DFT results

## orthorhombic TiZrPb₂O₆(010) surface [Amm2], film 12.0 angstroms in thickness
DFT (PBEsol) results
surface formation energy: 0.82 J/m^2

## trigonal B₂PSb(112̄0) surface [P3m1], film 8.7 angstroms in thickness
SevenNet-0 (machine-learned potential) results
surface formation energy: 0.60 J/m^2

## ZrTiSi4 [Amm2], (010) surface, 3.6 Å film
DFT (PBEsol) results
electronic DOS in a window of about ±0.2 eV centered on the Fermi energy: 0.945 states/eV per atom

## GaAlNAs [P3m1], (11-20) surface, 3.6 Å film
MACE-MPA-0 (machine-learned potential) results
surface formation energy: 0.28 J/m^2

## orthorhombic VNbO₅(100) surface [Pmn2₁], film 3.7 angstroms in thickness
DFT (PBE) results
average nearest-neighbor distance: 1.746 Å
separation of the film's two opposite outermost atomic planes: 2.611 Å
shortest nearest-neighbor distance: 1.619 Å

## cubic AlN [Fm3̄m], Si_Al defect, site fraction 1/27
r2SCAN meta-GGA results
a-axis length: 4.043 Å
average distance from the dopant site to its 6 nearest neighbors: 2.037 Å
relative variation of the volume per atom: 0.704 %

## orthorhombic BiAgKCsI₅Br [Imm2]
HSE06@PBE results
computed Eg: 1.39 eV

## trigonal Ni₂Ge₃(101̄0) surface [P3̄m1], film 10.5 angstroms in thickness
WC results
WF: 4.48 eV

## NaCuSe [P4/nmm], (100) surface, 4.0 Å film
revPBE results
ionization potential: 2.52 eV

## cubic AgCu₃Br₄ [P4̄3m]
GFN1-xTB (tight binding) results
V/N: 26.1 Å3/atom

## ScInN2 [R-3m], neutral Sc-on-In antisite, 28-atom cell, from the pure elements
r2SCAN meta-GGA results
remark: doubtful: it includes the strain energy of another functional's geometry
formation enthalpy: -4.43 eV

## orthorhombic CsCNS [Pnma]
r2SCAN meta-GGA results
a-axis length: 8.055 Å
unit-cell edge length b: 6.307 Å
c-axis lattice parameter: 8.411 Å
theoretical density: 2.969 g cm⁻³
average nearest-neighbor distance: 1.792 Å
shortest nearest-neighbor distance: 1.180 Å
expt.: a = 7.978, b = 6.332, c = 8.332 Å (diffraction, on the paper's own axes), density = 2.98 g/cm³ (orthorhombic)

## rhombohedral GeSb₂Se₂Te₂(101̄1) surface [R3̄m], film 3.5 angstroms in thickness
r2SCAN meta-GGA results
surface formation energy: 0.34 J/m^2

## rhombohedral InSc₂Y₂N₅ [R3̄m]
r2SCAN meta-GGA results
a-axis length: 3.338 Å
c-axis lattice parameter: 40.30 Å

## Sc3In4GaBAl3N12 [P3]
r2SCAN+D3(BJ)-ATM results
ΔEf: -0.95 eV per atom

## α-quartz GeO₂ [P3₁21]
DFT (PBEsol) results
computed Eg: 3.18 eV
expt.: band gap = 6.6 eV (hexagonal, quartz type)

## fcc Cu
RPBE results
electronic DOS in a window of about ±0.4 eV centered on the Fermi energy: 0.273 states/eV per atom

## monoclinic SbAsNb₂O₈ [Pm]
MACE-MPA-0+D3(BJ) (machine-learned potential) results
frequency of the highest optical mode at Γ in the computed cell: 850.4 cm-1

## BiSbTa₂Se₈, isolated sheet
DFT (PBEsol) results
WF: 5.60 eV

## tetragonal CaC₂(001) surface [I4/mmm], film 9.5 angstroms in thickness
HSE06 hybrid DFT results
CBM depth below vacuum: 3.86 eV

## ZnBi2Se4 [R-3m], sheet, 1 layer
PBEsol+D3 results
CBM depth below vacuum: 4.72 eV

## orthorhombic AlGa [Aem2], Cd_Ga defect, site fraction 1/16
optB88-vdW results
remark: doubtful: it includes the strain energy of another functional's geometry
substitutional energy: 0.53 eV

## rhombohedral CrMo₂N₃ [R32]
MS2 results
V/N: 9.4 Å3/atom

## rhombohedral HgCdTe₂(112̄0) surface [R3m], film 6.9 angstroms in thickness
LAK results
ionization potential: 5.15 eV